DFT results

According to HSE06, PtIr₂Cu₃ (P-6m2, hexagonal) (lattice fixed to that of PtNi₂Cu₃) (remark: without LO-TO splitting) has a highest zone-center phonon frequency of 293 cm-1.
According to SCAN+rVV10, SrCaS2 (R-3m) (+1% biaxial strain in the (10-10) plane) has a calculated band gap of 2.8 eV.
Measurements on CuO (monoclinic tenorite, C2/c) find a highest zone-centre phonon of 633.5 cm⁻¹ (powder, in situ Raman). At the HSE06 level, CuO (P42/mmc) (remark: without LO-TO splitting) shows a highest zone-center phonon frequency of 513 cm-1.
According to HSE06, Ti3Ag (Pm-3n) (-1% biaxial strain in the (001) plane) has a calculated band gap of 0.0 eV.